According to r²SCAN, SiGe (space group Pmm2) (+3% biaxial strain in the (001) plane) has a V/N of 22.3 Å³ per atom.
At the rVV10 level, ordered PbS<sub>0.25</sub>Se<sub>0.25</sub>Te<sub>0.5</sub> (space group R3m) ((0001) in-plane biaxial strain of +1%) shows a harmonic mean of the directional hole effective masses of 0.099 m_e.
According to non-SCC DFTB (tight binding), orthorhombic tridymite (SiO<sub>2</sub>) (space group C222<sub>1</sub>) (under uniaxial strain of -3% in the [010] direction) has a V/N of 14.0 Å³ per atom. As measured, unstrained SiO2 (C2221) has a volume of 15.08 Å³/atom (diffraction).
According to GGA-PBE, ordered Sn<sub>0.5</sub>GeSi<sub>1.5</sub>N<sub>4</sub> (space group Pm) ((010) in-plane biaxial strain of -2.4%) has an E<sub>strain</sub> of 15.72 meV per atom and a mean in-plane stress σ<sub>∥</sub> (positive = tensile) of -8.694 GPa.